Computed values

1. AlB3Sb4 (space group R3m): PBEsol bulk modulus K 80 GPa
2. Hf2WO6 (space group C2): BLYP theoretical bandgap energy 0.7 eV
3. stishovite (silica) (space group P4_2/mnm), -3% uniaxial strain along [100], other dimensions held: HSE06 theoretical min. direct gap 8.143 eV [lab value: unstrained SiO2 (P42/mnm): optical gap = 8.75 eV (single crystal, 290 K, optical absorption threshold)]
4. Ti2RuRh (space group Fm-3m): PBEsol C44 83.73 GPa, ν (Hill average) 0.356, polycrystalline longitudinal elastic wave velocity v_l 6.004 km/s, transverse sound velocity v_t of the polycrystalline aggregate 2.838 km/s, Θ_D (elastic) 392.2 K
5. Au2ZnMgK2Se4 (space group C222): r2SCAN hole effective mass (harmonic mean over directions) 0.463 m0, highest Γ-point phonon frequency of the simulation cell 299.8 1/cm
6. Cu3YAl2O6 (space group C2/m): MACE-MPA-0 (machine-learned potential) volume per atom 12 Å³ per atom
7. Rh2BaAs (space group R-3m): HSE06 heat of formation -0.8 eV atom⁻¹
8. GaInAgMg (space group Cm): MACE-MPA-0 (machine-learned potential) heat of formation -0.1 eV atom⁻¹